As measured, SrIr2B2 (Fddd) has a volume of 15.19 Å³/atom (diffraction). r²SCAN predicts that SrIr2B2 (Fddd) has an average volume per atom of 15.3 Å³/atom.
In experiments on KAuSe2 (P4/mbm), the volume is 27.16 Å³/atom (diffraction). r²SCAN gives KAuSe2 (Pmmm) an average volume per atom of 30.1 Å³/atom.
r²SCAN gives CaBiF7 (P21/m) an average volume per atom of 14.7 Å³/atom.
r²SCAN gives LaFeNi8Cu4 (I4/mcm) a magnetic moment per atom of 0.48 μ_B/atom.
r2SCAN+rVV10 gives K2CuF4 (Cmce) a computed minimum direct band gap of 1.34 eV.
r2SCAN+U gives NaMo2F7 (Fm-3m) a magnetic moment per atom of 0.00 μ_B/atom.
r2SCAN+U predicts that Na2NiRhO6 (R3) has a D_calc of 4.40 g/cc and an E_compound − E_competing phases of 94 meV atom⁻¹.
diffusion Monte Carlo on cohesion (with LDA's fixed nodes, against r2SCAN+rVV10) gives Be11C4N2 (R-3m) a change in cohesive energy on going from DFT to diffusion QMC of -0.38 eV atom⁻¹.
r2SCAN+rVV10 predicts that ordered PdSe1.5S0.5 (P21) has a D_calc of 6.28 g/cc and an E_compound − E_competing phases of 16 meV atom⁻¹.
r²SCAN predicts that LuScAg2Si2 (P-6m2) has an average volume per atom of 18.6 Å³/atom.
HSEsol gives cesium tetrachloropalladate(II) (C2/m) a magnetic moment per atom of 0.00 μ_B/atom.
As measured, Ti3Cu4 (I4/mmm) has an ordered moment of 0.17 μB (single crystal, for Ti, 5 K, single-crystal neutron diffraction). PBE gives Ti3Cu4 (I4/mmm) a largest local moment of 0.29 μB, a volume magnetization μ0M of 0.00 T, an absolute spin polarisation at the Fermi level of 0.0 % and an energy of the lowest non-ferromagnetic order relative to the ferromagnetic state of -1 meV per magnetic atom.
HSE06 predicts that Lu2O2(SO3) (Cc) has a computed minimum direct band gap of 6.52 eV.
HSE06 gives CsLiSnSe2 (Pnma) a computed minimum direct band gap of 1.12 eV.
r2SCAN+U gives Na7Mn2Cl9F2 (C2/m) a computed Eg of 3.47 eV.
r2SCAN+D4 predicts that TiSb2O6 (P3) has a computed Eg of 2.03 eV.